The (01-12) surface of Ti3N2 (R-3c) was studied in r²SCAN (remark: on (01−12), O next to Ti, H to N and Ti), where its DFT-r2SCAN reaction barrier for H2O dissociation from the adsorbed molecular precursor equals 0.30 eV and its TS energy for H2O bond scission calculated with the r2SCAN meta-GGA equals -0.685 eV. Nb4NiGa (P4/mcc) was studied in r²SCAN, where its bulk modulus K equals 186 GPa. MgP2 (P43212) was studied in r²SCAN, where its mean atomic volume equals 23 Å3/atom. TiSnO3 (I4/m) was studied in r²SCAN, where its mean atomic volume equals 14 Å3/atom. Within r2SCAN+rVV10, Ti2GaN MAX phase is found to have a magnetization M of 0.0 μB per atom. Within r²SCAN, a BaPd3Ag2(20-21) slab (P6/mmm) is found to have a γ_surf of 1.1 J/m^2. Bi3SbO7 (P-1) (start: r²SCAN) was studied in GW (G0W0 from r2SCAN), where its computed bandgap equals 4.0 eV. Experimentally, it has a band gap of 2.71 eV (powder, UV-vis diffuse reflectance). a K2TiSi3O9(10-10) slab (P63/m) was studied in HSE06, as a correction to r2SCAN+rVV10, where its IP (HSE06) equals 7.63 eV and its E_vac − E_C (HSE06) equals 2.39 eV. Within r²SCAN, a Th2Cu2Tl(010) slab (Cmmm) is found to have a γ_surf of 1.1 J/m^2. CuCd2InS4 (I-42m) was studied in r²SCAN, where its ε_∞ (r2SCAN) equals 7.13. CaGa2Te4 (Cccm) was studied in r2SCAN+rVV10, where its shear elastic modulus equals 18 GPa and its Young's modulus equals 45 GPa. Cu_i in YHf3N4 (P63/mmc) was studied in r²SCAN (remark: with one N atom pushed out of its site), where its excess volume of the cell with one added Cu atom over the pristine cell equals 22.7 Å³. Within r²SCAN, stannite Cu2HgSnSe4 (I-42m) is found to have a bulk modulus K of 60 GPa. CaScO2Cl (C2/m) was studied in TASK, where its computed bandgap equals 6.2 eV. Sr7Mg16PdO24 (Fmm2) was studied in PBE0, where its E_f equals -2.6 eV/atom. BaPtTeO6 (P312) (start: r²SCAN) was studied in GW (G0W0 from r2SCAN), where its computed bandgap equals 4.5 eV.